RhAuSb4 (rhodium gold antimonide) (P21/c, No. 14) / DFT-r2SCAN / volume 23.4 Å³/atom
FeCo4Ga intermetallic (C2/m, No. 12) / DFT-r2SCAN / volume 11.5 Å³/atom
CaAs2S4 (P1, No. 1) / r2SCAN+rVV10 / volume 23.5 Å³/atom
RuC4O4I2 (C2/c, No. 15) / r2SCAN+rVV10 / volume 21.6 Å³/atom
Ag3TeF7 (Cmc21) / DFT-r2SCAN / volume 16.4 Å³/atom
Ca4GaBi intermetallic (C2/c, No. 15) / DFT-r2SCAN / volume 33.2 Å³/atom
Ni3Au2In2 intermetallic (R-3m, No. 166) / DFT-r2SCAN / volume 15.7 Å³/atom
Y6Pt13Ga4 intermetallic (Im-3m, No. 229) / DFT-r2SCAN / volume 18.6 Å³/atom; vs lab value: volume 18.33 Å³/atom (293 K, diffraction)
BaNiCo2Cl8 (barium nickel cobalt chloride) (P-3, No. 147) / r2SCAN+U / volume 23.9 Å³/atom
Fe2NiZnN (iron nickel zinc nitride) (Cmmm, No. 65) / DFT-r2SCAN / volume 10.9 Å³/atom
Fe2(PO4)Cl (C2/c, No. 15) / r2SCAN+U / volume 13.7 Å³/atom; vs lab value: volume 13.54 Å³/atom (diffraction)
FeCo7 intermetallic (R-3m, No. 166) / DFT-r2SCAN / volume 11.1 Å³/atom
LiBi2PaO6 (lithium bismuth protactinium oxide) (P21/c, No. 14) / DFT-r2SCAN / volume 15.8 Å³/atom
Rh5Ir intermetallic (P4/mmm, No. 123) / DFT-r2SCAN / volume 13.8 Å³/atom
SrY2S4 (strontium yttrium sulfide) (Fd-3m, No. 227) / r2SCAN+rVV10 / volume 28.2 Å³/atom
Na2FeSnS4 (I-4) / r2SCAN+rVV10 / volume 24.2 Å³/atom
La2RuGe (lanthanum ruthenium germanide) (P21/m, No. 11) / DFT-r2SCAN / volume 25.6 Å³/atom
NiPd3Pt12 intermetallic (P4/mmm, No. 123) / DFT-r2SCAN / volume 14.9 Å³/atom
LaMgCu intermetallic (Pmma, No. 51) / DFT-r2SCAN / volume 24.2 Å³/atom
GaSe2 (gallium selenide) (P-1, No. 2) / r2SCAN+rVV10 / volume 26.6 Å³/atom
ScIrSi2 (scandium iridium silicide) (Pnma, No. 62) / DFT-r2SCAN / volume 15.2 Å³/atom
K2UI4Br2 (C2/m, No. 12) / r2SCAN+U / volume 43.0 Å³/atom
ZnO (zinc oxide) (Pbca, No. 61) / DFT-r2SCAN / volume 12.4 Å³/atom; vs lab value: ZnO (P63mc): volume 11.80 Å³/atom (diffraction)
CdI2-type TiCl2 / r2SCAN+U+rVV10 / volume 22.9 Å³/atom
Zr6AgSb2 (zirconium silver antimonide) (P-62m, No. 189) / DFT-r2SCAN / volume 22.4 Å³/atom
NbCuZnGa intermetallic (Pmmm, No. 47) / DFT-r2SCAN / volume 14.5 Å³/atom
Mg3Cu3Ga8 (Immm) / DFT-r2SCAN / volume 16.3 Å³/atom
TbErW2N6 (terbium erbium tungsten nitride) (C2/c, No. 15) / DFT-r2SCAN / volume 14.8 Å³/atom
Rb2KNa3Br6 (C2/m) / r2SCAN+rVV10 / volume 31.6 Å³/atom
VNi2Ru intermetallic (P4/mmm, No. 123) / DFT-r2SCAN / volume 11.8 Å³/atom
SrCuPdF6 (P312) / DFT-r2SCAN / volume 15.0 Å³/atom
Cs3Sn4Cl12 (cesium tin chloride) (Im-3m, No. 229) / r2SCAN+rVV10 / volume 33.6 Å³/atom